Calculated properties

tetragonal silver thiogallate by r²SCAN (remark: without LO-TO splitting) → highest-frequency Γ mode without LO–TO splitting 359 cm⁻¹ [measured: highest zone-centre phonon 368 cm⁻¹ (a transverse E mode)]
titanium palladium antimonide Ti₂PdSb₃ [No. 115] by AM05 → V/N 19.6 Å³/atom
Zr2PdGa [P4/mmm] by r²SCAN → formation energy from the elements -0.61 eV/atom
La₂AgIn₃ intermetallic [No. 156], at 3 GPa by r²SCAN → a 4.862 Å, length of lattice vector c 7.781 Å, crystal density 7.611 g/cm^3, avg. NN distance r_NN 2.998 Å, minimum first-shell distance around In 2.847 Å, longest In–X distance (X = first-shell neighbor) 3.737 Å
In₂Al₂NSb₃ [No. 160] by r²SCAN → crystal density 5.087 g/cm^3, avg. NN distance r_NN 2.464 Å, a 4.225 Å, length of lattice vector c 42.00 Å, mean distance between the nitrogen site and the 4 closest atoms 2.316 Å
titanium vanadium silicide Ti₂VSi₂ [No. 127], +1% uniaxial strain along [110] by HSE → theoretical band gap 0.00 eV
lanthanum gold sulfide LaAuS₂ [No. 11] by HSEsol → theoretical band gap 2.20 eV
CuCo3Pt2 [P2/m] by TASK → mean density of states in a window of roughly ±0.2 eV centred on E_F 0.789 states/eV per atom, DOS spin polarization near E_F -72.49 %, largest single-site spin moment (m_max) 2.134 Bohr magnetons
lutetium tin oxide LuSnO₂ [No. 12] by r²SCAN → V/N 16.6 Å³/atom
AsOF [No. 33] by rVV10 (remark: doubtful: it relaxed to a cell whose proportions differ from the given one's by over 8%; without LO-TO splitting) → highest-frequency Γ mode without LO–TO splitting 727 cm⁻¹
AuAg₂ intermetallic [No. 12], -1.5% biaxial strain in the (001) plane by GGA-PBEsol → lowest zone-centre optic mode frequency (negative when imaginary) 51.17 cm⁻¹
strontium palladium arsenide Sr₃PdAs₄ [No. 71] by GGA-PBEsol → Debye temperature from elastic wave velocities 245.1 K